Calculated properties

When SrCaMgP2 [Cmc21] is calculated with LDA, the calculated energy band gap is 1.05 eV.

We ran LAK on tetragonal Ba5Se4Te [I4/m, no. 87] and found that its calculated energy band gap is 2.33 eV.

When Y3IrCuNiAl3 [P-6] is calculated with HSE06, the calculated energy band gap is 0.00 eV.

We ran MACE-MPA-0 (machine-learned potential) on B2 NpAs and found that its atomic volume is 21.4 Å^3/atom. When NpAs (Fm-3m) is measured, the volume is 24.67 Å³/atom (diffraction).

When the neutral point defect v_Al in tetragonal La2AlSi2 [P4/mbm, no. 127] (30-atom simulation cell, with respect to the elemental phases) is calculated with BEEF-vdW (remark: doubtful: it includes the strain energy of another functional's geometry), the defect formation enthalpy ΔHf is 1.33 eV.

When the point defect W_Ta in tetragonal Ta4FeP [P4/mcc, no. 124] (1-in-16 replacement) is calculated with r2SCAN+SOC, the N(E) within ~0.4 eV of EF is 0.705 states/eV per atom.

When the neutral point defect H_i in monoclinic Hf3Cu4Si4 [C2/m, no. 12] (33-atom simulation cell, with respect to the elemental phases) is calculated with PET-OMAD-S (machine-learned potential), the defect formation enthalpy ΔHf is 0.24 eV.

We ran rev-vdW-DF2 on orthorhombic CrGaS3 [Cmc2_1, no. 36] and found that its effective mass of electrons is 0.99 mₑ.

We ran HSE06 on a (110)-oriented film of ZrPd2In (approx. thickness 7 Å, Al instead of the outermost In) and found that its work function Φ is 4.24 eV.

We ran r2SCAN+D4 on a (11-20)-oriented surface of rhombohedral CdInPSe [R3m, no. 160] (4.2 Å thick film) and found that its conduction band minimum below the vacuum level is 3.57 eV.

We ran HSE06 on a (10-10)-oriented surface of hexagonal Au3Cu2Zn3 [P-62m, no. 189] (12.1 Å thick film) (remark: doubtful: the k-mesh, or the interpolation on it, may be too coarse) and found that its work function Φ is 4.34 eV.

When O substituting for P in In4NPAs2 [Pm] (1 in 4) is calculated with PBEsol, the calculated energy gap between occupied and unoccupied states is 0.000 eV.

We ran HSE06 on tetragonal Pd2Ni2AsP [P4mm, no. 99] and found that its calculated energy band gap is 0.00 eV.

When a (010)-oriented surface of orthorhombic MnCo3Ga2 [Cmmm, no. 65] (17.8 Å thick film) is calculated with SevenNet-0 (machine-learned potential), the surface formation energy is 1.28 J/m².

We ran r2SCAN on tetragonal CaMnRuSi2 [I-4m2, no. 119] and found that its N(E) within ~0.2 eV of EF is 0.420 states/eV per atom, its DOS spin polarization near EF is -11.85 % and its highest spin moment of any atom is 3.160 μ_B.

When orthorhombic InAl3As2P2 [Pmm2, no. 25] is calculated with MS2 (remark: doubtful: it includes the strain energy of another functional's geometry), the energy of mixing ΔE_mix (reference states: InAl3As4 and InAl3P4, both in space group Pmm2) is 8.508 meV/atom.